DFT results

Compound; Symmetry; System; experiment; Method; Remark; Result
MnCr2O4; I41md; -; -; GGA-PBEsol; -; conduction-band effective mass 1.13 m_0
ordered Ba0.5Ca0.5HfO3; P4/mmm, no. 123; -; -; DFT-LDA; -; conduction-band effective mass 0.45 m_0
MnSe; P6_3/mmc, no. 194; -; -; GGA-PBE; not the ground state; "density of states N(E) averaged over approximately EF ± 0.2 eV 0.761 states/eV per atom; Fermi-surface average of vF 3.898 10⁵ m/s; spin polarisation near the Fermi level -6.19 %; maximum local spin moment 3.641 Bohr magnetons"
SnPtS4; P-3m1, no. 164; -; -; optB88-vdW; -; "elastic stiffness constant C33 31.96 GPa; elastic stiffness constant C44 14.40 GPa; Poisson's ratio (Voigt–Reuss–Hill average) 0.246"
Au5Sn; R32, no. 155; +0.75% equibiaxial strain in (0001); -; r²SCAN; doubtful: the k-mesh, or the interpolation on it, may be too coarse; "strain-induced change in total energy 0.916 meV atom⁻¹; mean in-plane normal stress in the tension-positive convention 0.927 GPa"
CdZn2S3; R3, no. 146; +1% equibiaxial strain in (0001); -; Stillinger-Weber (force field); -; atomic volume 21.7 Å³/atom
Cd5S4Te; R3m; -; -; PET-MAD-S 1.6 (machine-learned potential); -; "polycrystalline shear modulus in the Voigt-Reuss-Hill approximation 15.30 GPa; E_VRH 41.98 GPa; elastic stiffness constant C11 80.61 GPa; elastic stiffness constant C12 44.08 GPa; elastic stiffness constant C13 39.34 GPa; elastic stiffness constant C33 84.46 GPa"
Cd2ZnTe3; P3m1, no. 156; -1.2% equibiaxial strain in (0001); -; PET-OMat-S (machine-learned potential); -; "strain-induced change in total energy 2.232 meV atom⁻¹; mean in-plane normal stress in the tension-positive convention -0.869 GPa"
Hg2SO4; P2/c, no. 13; -2% equibiaxial strain in (001); -; r2SCAN+rVV10; -; conduction-band effective mass 0.39 m_0
ScCu2AlO4; C2/m, no. 12; -; -; SevenNet-l3i5+D3(BJ) (machine-learned potential); without LO-TO splitting; highest phonon wavenumber at q = 0 (without LO–TO splitting) 716 cm^-1
Pb3ZrRu2O9; Cmmm; -; -; GGA-PBEsol; -; ΔHf -1.53 eV atom⁻¹
Li2SO3; Cc; -; -; DFT-LDA; -; θD^el 547.8 K
BiTeCl; -; ultrathin sheet, uniaxial Δa/a0 = +0.8%, with a the shortest lattice vector; -; PBE+D3; doubtful; conduction band minimum below the vacuum level 4.18 eV
KYZr2O6; P4/mmm, no. 123; -; -; MACE-MPA-0 (machine-learned potential); -; frequency of the lowest Γ-point optical mode (negative values denote imaginary frequencies) -168.5 cm^-1
SrCeO3; P3m1, no. 156; -2% equibiaxial strain in (0001); -; r²SCAN; -; calculated minimum direct energy gap 2.376 eV
B2 CoGa; -; -2.4% [110] uniaxial strain; -; GGA-PBE; without LO-TO splitting; highest phonon wavenumber at q = 0 (without LO–TO splitting) 237 cm^-1
WP; P-6m2, no. 187; at 10 GPa; -; GGA-PBEsol; -; "density of states N(E) averaged over approximately EF ± 0.2 eV 0.354 states/eV per atom; Fermi-surface average of vF 7.254 10⁵ m/s"
PbB2GeO6; R-3, no. 148; -; -; GGA-PBE; -; conduction-band effective mass 0.54 m_0
FeSi-type MnSi; -; +1% equibiaxial strain in (111); unstrained MnSi (P213): volume = 11.84 Å³/atom (diffraction); GGA-PBE; -; atomic volume 11.7 Å³/atom
Hf3NbO8; P-4m2, no. 115; -; -; MACE-MPA-0 (machine-learned potential); without LO-TO splitting; highest phonon wavenumber at q = 0 (without LO–TO splitting) 682 cm^-1
Sn3MgO4; -; ultrathin sheet, ε_biax = +1.5% in plane; -; HSE; doubtful; conduction band minimum below the vacuum level 1.83 eV
Zr4C3N; R-3m, no. 166; +1.6% equibiaxial strain in (10-10); -; GGA-PBE; -; "density of states N(E) averaged over approximately EF ± 0.2 eV 0.173 states/eV per atom; strain-induced change in total energy 9.838 meV atom⁻¹; mean in-plane normal stress in the tension-positive convention 7.589 GPa"
ordered MnS0.5Se0.5; R-3m, no. 166; -; -; GGA-PBEsol; -; net spin moment 0.00 Bohr magnetons per atom
ordered SbP1.25As0.75Ga; Cm, no. 8; -; -; r2SCAN+D3(BJ); -; density of states N(E) averaged over approximately EF ± 0.4 eV 0.150 states/eV per atom
RhPt; R-3m, no. 166; +1.6% equibiaxial strain in (0001); -; PET-MAD-S 1.6 (machine-learned potential); -; atomic volume 14.8 Å³/atom
ZnGeO3; C2/c; +3.6% uniaxial strain along [001], other dimensions held; -; GGA-PBE; -; "mean distance to the closest neighbouring atom 1.836 angstrom; minimum first-shell distance around O 1.781 angstrom; longest O bond length in the first coordination shell 2.110 angstrom"
InGa2NAs2; P3m1, no. 156; -; -; SevenNet-l3i5 (machine-learned potential); -; atomic volume 21.1 Å³/atom
Cu2AuAl; F-43m, no. 216; in the unit cell of Cu2AuSn; -; PET-MAD-S 1.6 (machine-learned potential); without LO-TO splitting; highest phonon wavenumber at q = 0 (without LO–TO splitting) 167 cm^-1
InAlN2; P3m1; +1% biaxial strain in the (0001) plane; -; GGA-PBEsol; without LO-TO splitting; highest phonon wavenumber at q = 0 (without LO–TO splitting) 697 cm^-1
HfPtS2Se2; Pm, no. 6; -; -; GW (G0W0 from PBE); -; calculated band gap Eg 1.08 eV
Ga5Sb4Bi; I-4m2; -; -; GGA-PBE; -; atomic volume 30.7 Å³/atom
δ′-NbN; P6_3/mmc, no. 194; -0.8% equibiaxial strain in (0001); unstrained NbN (P63/mmc): volume = 10.55 Å³/atom (diffraction); MACE-MPA-0 (machine-learned potential); -; atomic volume 10.8 Å³/atom